Computed values

Q: What does r²SCAN give for the niobium monophosphide (101) surface (I4_1md) (top layer half a plane of P, then P and Nb)?
A: The work function is 5.25 eV.

Q: What does r²SCAN give for the Cu10Hg3Zn2Sn5S20 (11-4) surface (C2) (top layer Hg3Zn2Sn5S10, then Cu10S10)?
A: The work function is 5.25 eV.

Q: What does r²SCAN give for the NbRh2 (001) surface (Cmmm) (top layer 3 Rh, then Nb2Rh)?
A: The work function is 4.45 eV.

Q: What does r²SCAN give for the Cr2IrB2 (010) surface (Pnnm) (top layer B, then Ir)?
A: The work function is 5.25 eV.

Task: estimate the r²SCAN result for the Y3Au2 (100) surface (P4/mbm) (top layer Y, then Au).
Answer: work function 3.15 eV

Q: What does r²SCAN give for the (100) surface of Cr (Pm-3n) (ending in Cr over 3 Cr)?
A: The work function is 4.31 eV.
Experiment gives Cr (Im-3m) a work function of 4.46 eV (single crystal, (100) face).

Task: estimate the r²SCAN result for the NiAs-type titanium monoarsenide (10-11) surface (top layer As, then Ti).
Answer: work function 4.70 eV

Q: What does r2SCAN+rVV10 give for the Hg5Te4Se (0001) surface (R3m) (top layer Te, then Hg, Te, Hg, Te, Hg and Te)?
A: The work function is 6.01 eV.

Task: estimate the r²SCAN result for the α-MgPd3 (101) surface (I4/mmm) (top layer Mg, then Pd and Pd).
Answer: work function 4.00 eV

Task: estimate the r²SCAN result for the pyrite-type platinum diphosphide (111) surface (top layer 3 P, then P).
Answer: work function 5.21 eV

Q: What does r²SCAN give for the (20-1) surface of Sc2FeGe2 (C2/m) (ending in Sc over Ge)?
A: The work function is 3.24 eV.

Task: estimate the r²SCAN result for the Ba2TiNbO6 (111) surface (Fm-3m) (top layer half a plane of Ti, then BaO3).
Answer: work function 3.03 eV

Q: What does r²SCAN give for the Sc2PtCuGa4 (001) surface (Amm2) (top layer Sc, then 2 Ga and Cu)?
A: The work function is 3.75 eV.

Q: What does r²SCAN give for the Nb2Zn3Al (01-12) surface (R-3m) (top layer Nb, then ZnAl)?
A: The work function is 3.57 eV.

Q: What does r²SCAN give for the double perovskite Sr2MgReO6 (101) surface (top layer half a plane of Mg, then O)?
A: The work function is 2.19 eV.

Q: What does r²SCAN give for the La2RhAu (001) surface (Amm2) (top layer Au, then La)?
A: The work function is 3.35 eV.

Q: What does r²SCAN give for the (101) surface of Mn5Sn7 (I4mm) (ending in half a plane of Sn over Mn)?
A: The work function is 4.38 eV.

Task: estimate the r²SCAN result for the B2 nickel monoaluminide (110) surface (top layer NiAl, then NiAl).
Answer: work function 4.84 eV
Measurements on it find a work function of 4.81 eV (CsCl structure (B2), (110) face, photoemission low-energy cutoff).

Q: What does r²SCAN give for a (311) slab of magnetite (ferrosoferric oxide) (Fd-3m) (top layer 3 O (out of 4 O), then Fe)?
A: The work function is 4.87 eV.
When Fe3O4 (magnetite, Fd-3m) is measured, the work function is 5.2 eV (approximate value).

Task: estimate the r²SCAN result for the NdRh2P2 (001) surface (P4/nmm) (top layer Nd, then Rh).
Answer: work function 2.75 eV

Q: What does r²SCAN give for the (10-14) surface of SrMo2(PO4)3 (R-3c) (ending in O over O and Mo)?
A: The work function is 4.96 eV.

Q: What does r²SCAN give for the CaAg2IrF8 (001) surface (P2/m) (top layer half a plane of Ag, then F)?
A: The work function is 5.50 eV.

Task: estimate the r²SCAN result for the HfRuSi (0001) surface (P-62m) (top layer Ru3Si2, then Hf3Si).
Answer: work function 4.92 eV

Q: What does r²SCAN give for the Sc4CN (20-1) surface (P2/m) (top layer Sc, then Sc, C and Sc)?
A: The work function is 3.62 eV.